Calculated properties

Compound & Symmetry & Case & experiment & Theory & Remark & Result \\
\hline
V₂Al₅Zn & Cmmm & - & - & AM05 & - & calculated band gap 0.00 eV \\
Zn₄InGaO₇ & P6₃/mmc & +2.4% biaxial strain parallel to (0001) & - & DFT-PBEsol & without LO-TO splitting & highest zone-center phonon 608 cm-1 \\
LaRuRhAs₂ & I4̄m2 & - & - & WC & - & density of states within about 0.2 eV of the Fermi level 0.558 states/eV per atom \\
Heusler TaCo₂Al & - & - & - & DFT-HSE06 & - & formation energy -0.57 eV/atom \\
TaNbWCu₃ & Pm & - & - & LAK & - & calculated band gap 0.00 eV \\
NaAg₂ScCl₆ & R3̄ & under uniaxial strain of -2% in the [11̄00] direction & - & DFT-HSE06 & - & uniaxial stress, positive in tension -0.567 GPa \\
γ-indium monoselenide & R3m & at a pressure of 4 GPa & - & r2SCAN+D3(BJ) & - & volume 26.6 Å³/atom \\
BaMgPd₂ & R3̄m & - & - & DFT-r2SCAN & - & density of states within about 0.2 eV of the Fermi level 0.406 states/eV per atom; mean Fermi velocity 5.506 10⁵ m/s \\
ordered Hf₀.₂Zr₀.₈ & I4/m & - & - & DFT-PBEsol & - & density of states within about 0.2 eV of the Fermi level 1.449 states/eV per atom; shear modulus (Hill average) 36.12 GPa; Young's modulus (Hill average) 96.55 GPa; elastic constant C11 137.7 GPa; elastic constant C12 73.72 GPa; elastic constant C13 84.56 GPa \\
Cs2LiRhCl6 & P-3m1 & - & - & vdW-DF3-opt2 & doubtful & electron effective mass 1.79 m_e \\
NiPt & P4/mmm & with the lattice vectors of RuPt & - & DFT-PBEsol & - & lowest optical phonon at the zone centre (negative if imaginary) 131.5 cm⁻¹ \\
ScPt₂Cd & I4̄m2 & with the lattice vectors of ScPt₂In & - & r2SCAN+D3(BJ)-ATM+SOC & - & density of states within about 0.2 eV of the Fermi level 0.368 states/eV per atom; mean Fermi velocity 5.511 10⁵ m/s \\
RuIr2CuAl4 & P4mm & - & - & DFT-r2SCAN & - & calculated band gap 0.00 eV \\
K₂Li₂ZrSe₄ & C2/m & - & - & DFT-PBEsol & doubtful & hole mass (harmonic mean over directions) 0.513 m_e \\
ilmenite-type nickel titanate & - & - & saturation moment per atom 0.446 μB (in a saturating field, 1.5 K, pulsed-field magnetisation) & DFT-PBEsol & not the ground state & magnetic moment 0.40 μB/atom \\
HfThI₈ & I4̄m2 & - & - & DFT-PBEsol & - & bulk modulus 32 GPa \\
RhNiAg₄ & Pmmm & - & - & DFT-PBEsol & - & bulk modulus 153 GPa \\
NiAgSn₈ & C222 & - & - & MACE-MPA-0 (machine-learned potential) & - & lowest optical phonon at the zone centre (negative if imaginary) 30.29 cm⁻¹ \\
TaVSi₂Sb₂ & P4mm & - & - & AM05 & - & density of states within about 0.2 eV of the Fermi level 0.243 states/eV per atom \\
Co2NiAl & P4/mmm & at 6 GPa & - & DFT-PBEsol & without LO-TO splitting & highest zone-center phonon 376 cm-1 \\
InB3As2Sb2 & R3m & - & - & PET-MAD-S 1.6 (machine-learned potential) & - & shear modulus (Hill average) 52.74 GPa; Young's modulus (Hill average) 131.8 GPa; elastic constant C11 159.4 GPa; elastic constant C12 41.00 GPa; elastic constant C13 45.60 GPa; elastic constant C33 214.4 GPa \\
L12 TiPt₃ & Pm3̄m & at a pressure of 8 GPa & TiPt3 (Pm-3m) at ambient pressure: volume 14.80 Å³/atom (diffraction) & DFT-r2SCAN & - & volume 14.6 Å³/atom \\
SrCa₃Pb₆Ga₂ & R3m & - & - & vdW-DF & - & formation energy -0.31 eV/atom \\
ordered Ba₂Sb₀.₅P₀.₅ & P4/mmm & - & - & MACE-MPA-0 (machine-learned potential) & - & elastic constant C44 7.93 GPa; Poisson's ratio (Hill average) 0.344; longitudinal speed of sound in a polycrystal 3.106 km/s; transverse speed of sound in a polycrystal 1.516 km/s; elastic Debye temperature 145.7 K \\